crystal & space group & theory & result & experimental value \\
\hline
zircon-type ZrSiO$_4$ & - & GGA-PBE & volume 11.2 Å³/atom & volume = 10.97 Å³/atom (diffraction) \\
Cs3Bi & Fm-3m & GGA-PBE & volume 54.1 Å³/atom & - \\
trigonal PdCuSn$_2$ & P$\bar{3}$m1, #164 & GGA-PBE & density of states within about 0.2 eV of the Fermi level 0.351 states/eV per atom; mean Fermi velocity 9.865 10⁵ m/s & - \\
NbMoRhAl & P4mm & GGA-PBEsol & density of states within about 0.2 eV of the Fermi level 0.821 states/eV per atom; mean Fermi velocity 2.841 10⁵ m/s; Drude plasma energy (mean over directions) 4.212 eV; Drude plasma energy (in the basal plane) 4.591 eV; Drude plasma energy (along c) 3.329 eV; resistivity times mean free path, ρλ (mean over directions) 10.02 10⁻¹⁶ Ω m² & - \\